{"formula": "AgCu3Ni2Sn2", "sg": "No. 38", "xc": "PET-MAD-S 1.6 (machine-learned potential)", "mean atomic volume [A^3/atom]": 14.2}
{"formula": "YBi2O4Cl", "sg": "P4/mmm", "case": "+0.75% biaxial strain in the (110) plane", "xc": "DFT-PBEsol", "cell parameter a [Å]": 3.854, "c [Å]": 8.896, "density [g/cm³]": 7.619, "average nearest-neighbour interatomic distance [Å]": 2.386, "distance from chlorine to the closest atom in its first coordination shell [Å]": 3.344, "d_max from Cl to its first coordination shell [Å]": 3.854, "experiment": "unstrained YBi2O4Cl (P4/mmm): a = 3.85, c = 8.884 Å (synchrotron powder XRD)"}
{"formula": "PtSSe", "case": "2D sheet, -2% biaxial strain in its plane", "xc": "PW91", "calculated band gap Eg [eV]": 1.57}
{"formula": "TiSiC2", "sg": "No. 160", "case": "+1% uniaxial strain along [0001]", "xc": "DFT-PBE", "calculated band gap Eg [eV]": 1.25}
{"formula": "orthorhombic GeS", "sg": "Pnma", "case": "-2.4% biaxial strain in the (100) plane", "xc": "revPBE", "hole eff. mass (directional harmonic avg.) [mₑ]": 0.324, "experiment": "unstrained GeS (orthorhombic layered, Pnma): hole mass 1.59 m_e (along b, 77 K, ARPES)"}
{"formula": "Al2PAs", "sg": "No. 160", "case": "-1% uniaxial strain along [1-100]", "xc": "DFT-PBEsol", "energy relative to the unstrained structure [meV/atom]": 0.790, "longitudinal stress in uniaxial tension (+) or compression (−) [GPa]": -1.134}
{"formula": "Pb2HfTiO6", "sg": "Pmm2", "case": "+1.2% biaxial strain in the (100) plane", "xc": "DFT-PBE", "d_max from O to its first coordination shell [Å]": 2.133}
{"formula": "GeSi3", "sg": "No. 63", "case": "+1.5% uniaxial strain along [001]", "xc": "DFT (r2SCAN)", "d_max from Ge to its first coordination shell [Å]": 2.407, "strain averaged over the two transverse directions [%]": -0.293}
{"formula": "AlInP2", "sg": "No. 156", "case": "on the lattice of AlInAs2", "xc": "DFT-PBE", "remark": "doubtful: so small a gap may close between the k-points", "calculated band gap Eg [eV]": 0.04, "experiment": "Al0.5In0.5P (alloy, F-43m): smallest direct gap 2.69 eV (film, 5 K)"}
{"formula": "Ta3FeS6", "sg": "P6322", "case": "-1.5% uniaxial strain along [0001]", "xc": "hybrid DFT (HSE06)", "total magnetic moment per atom [μB/atom]": 0.10}
{"formula": "Ga2AlBAs4", "sg": "No. 25", "xc": "r2SCAN+D3(BJ)", "density [g/cm³]": 4.119, "average nearest-neighbour interatomic distance [Å]": 2.185, "cell parameter a [Å]": 3.856, "lattice parameter b [Å]": 7.342, "c [Å]": 6.791, "average first-shell bond length around the As site [Å]": 2.199}
{"formula": "Sn2Pd", "sg": "I4/mmm", "case": "on the lattice of Bi2Pd", "xc": "rev-vdW-DF2", "calculated band gap Eg [eV]": 0.00, "experiment": "unstrained Sn2Pd (phase not stated): band gap 0 eV (a metal, no gap)"}
{"formula": "Th2Zn17", "sg": "No. 166", "xc": "DFT-PBEsol", "mean atomic volume [A^3/atom]": 15.6, "experiment": "volume 16.35 Å³/atom (diffraction)"}
{"formula": "HfV4N5", "sg": "No. 71", "xc": "DFT-PBEsol", "formation energy from the elements [eV/atom]": -1.31}
{"formula": "CoFe", "sg": "P-6m2", "case": "-1% uniaxial strain along [0001]", "xc": "MEAM (force field)", "energy relative to the unstrained structure [meV/atom]": 1.075, "longitudinal stress in uniaxial tension (+) or compression (−) [GPa]": -3.012}
{"formula": "AgSn2", "sg": "No. 191", "case": "on the lattice of AgBi2", "xc": "WC", "near-Fermi-level density of states (DOS, window half-width ≈ 0.2 eV) [states/eV per atom]": 0.537, "Fermi velocity averaged over the Fermi surface [10⁵ m/s]": 8.082}
{"formula": "Pb5Ge7", "sg": "No. 143", "xc": "DFT-PBE", "density [g/cm³]": 6.806, "average nearest-neighbour interatomic distance [Å]": 2.649, "cell parameter a [Å]": 7.656, "c [Å]": 7.423, "mean Pb-site bond distance (CN = 4) [Å]": 2.837}
{"formula": "IrPdGeSi", "sg": "Pmn21", "xc": "PET-OMat-S (machine-learned potential)", "polycrystalline shear modulus in the Voigt-Reuss-Hill approximation [GPa]": 75.16, "E_Hill [GPa]": 196.1}
{"formula": "LaYNb2O8", "sg": "No. 3", "case": "+1.5% biaxial strain in the (100) plane", "xc": "DFT (r2SCAN)", "electron effective mass [mₑ]": 2.00}
{"formula": "Ba2AlNbO6 (barium aluminum niobate)", "sg": "No. 123", "xc": "DFT-PBE", "remark": "without LO-TO splitting", "top zone-centre optical mode [cm-1]": 644}
{"formula": "InGaP2", "sg": "R3m", "case": "+1% biaxial strain in the (0001) plane", "xc": "DFT-PBE", "electron effective mass [mₑ]": 0.06, "experiment": "InGaP2 (alloy, F-43m): electron mass 0.092 m_e (film, optically detected cyclotron resonance)"}
{"formula": "cubic HfO2", "sg": "Fm-3m", "xc": "DFT-PBEsol", "hole eff. mass (directional harmonic avg.) [mₑ]": 0.716}
{"formula": "Sn2CS2", "sg": "No. 139", "xc": "MS2", "near-Fermi-level density of states (DOS, window half-width ≈ 0.2 eV) [states/eV per atom]": 0.269}
{"formula": "WMoO4", "sg": "No. 187", "case": "-2% biaxial strain in the (0001) plane", "xc": "optB88-vdW", "hole eff. mass (directional harmonic avg.) [mₑ]": 0.523, "energy relative to the unstrained structure [meV/atom]": 20.05, "mean in-plane normal stress in the tension-positive convention [GPa]": -14.55}
{"formula": "In5PSb4", "sg": "No. 160", "case": "+4.5% shear strain between [0001] and [1-100]", "xc": "DFT-PBE", "average nearest-neighbour interatomic distance [Å]": 2.776, "distance from phosphorus to the closest atom in its first coordination shell [Å]": 2.592, "d_max from P to its first coordination shell [Å]": 2.763}
{"formula": "W2S3Se", "sg": "No. 164", "case": "P-3m1 order with 20% unlike pairs", "xc": "r2SCAN+D3(BJ)", "formation energy from the elements [eV/atom]": -0.88}
{"formula": "SnSi3", "sg": "No. 51", "case": "+3% uniaxial strain along [010]", "xc": "GFN1-xTB (tight binding)", "mean atomic volume [A^3/atom]": 24.6}
{"formula": "Sn2S3Se", "sg": "P2/m", "xc": "hybrid DFT (HSE06)", "remark": "doubtful: it includes the strain energy of another functional's geometry", "total energy with respect to the P21/m-ordered phase [meV/atom]": 1.336}
{"formula": "BiOBr (bismuthyl bromide)", "case": "2D sheet", "xc": "DFT (LDA)", "average in-plane Young's modulus Y2D [N/m]": 90.98}
{"formula": "HfMoN2", "sg": "No. 164", "case": "-1% biaxial strain in the (10-10) plane", "xc": "MACE-MPA-0 (machine-learned potential)", "mean atomic volume [A^3/atom]": 11.2}
{"formula": "CsPbI3 (caesium lead iodide)", "sg": "No. 221", "xc": "DFT-PBEsol", "density [g/cm³]": 4.935, "average nearest-neighbour interatomic distance [Å]": 3.377, "cell parameter a [Å]": 6.236, "mean Cs-site bond distance (CN = 12) [Å]": 4.410, "experiment": "a = 6.289 Å (cubic perovskite)"}
{"formula": "AgCrTe2", "sg": "No. 164", "xc": "rSCAN", "remark": "doubtful: it includes the strain energy of another functional's geometry", "formation energy from the elements [eV/atom]": -0.25}